- chalcopyrite magnesium silicon arsenide: DFT-PBEsol elastic Debye temperature 319.5 K
- NaAu5 [P6/mmm]: DFT-PBE energy of formation -0.21 eV per atom
- AlGaIn2N4 [No. 8]: DFT-PBE shortest distance from N to its first shell of neighbours 1.935 Å, longest distance from N to its first shell of neighbours 2.198 Å
- NiAs-type nickel(II) telluride [No. 194]: DFT-PBEsol (remark: without LO-TO splitting) top optical phonon 216 cm⁻¹
- Ga3AsP2O12 [No. 5], -0.8% (100) biaxial strain: MACE-MPA-0+D3(BJ) (machine-learned potential) volume 13.2 Å³ per atom
- CuAlCl4 (cuprous aluminum tetrachloride) [No. 112]: DFT-PBE calculated band gap 2.67 eV [observed: optical gap = 4.39 eV (powder, diffuse reflectance)]
- Al3InAs3Sb [No. 46]: SevenNet-0 (machine-learned potential) energy of formation -0.35 eV per atom
- Al2RbCsBrCl5 [No. 44]: DFT-r2SCAN (remark: doubtful: it includes the strain energy of another functional's geometry) energy of formation -1.66 eV per atom
- Mo2Ni [Fm-3m], at 3 GPa: DFT (LDA) density of states within about 0.2 eV of the Fermi level 1.224 states/eV per atom, mean Fermi velocity 3.666 10⁵ m/s
- Bi2Sb4Se3Te6, two-dimensional structure, +2% in-plane biaxial strain: DFT-PBE ionization potential 5.24 eV
- CoPtSi2 [Pmc21], +0.75% biaxial strain in the (001) plane: vdW-DF-cx density of states within about 0.2 eV of the Fermi level 0.212 states/eV per atom
- Ta6CN2 [No. 12], -2.4% (001) biaxial strain: DFT-r2SCAN density of states within about 0.2 eV of the Fermi level 0.383 states/eV per atom, energy relative to the unstrained cell 20.34 meV/atom, mean in-plane stress, positive in tension -10.47 GPa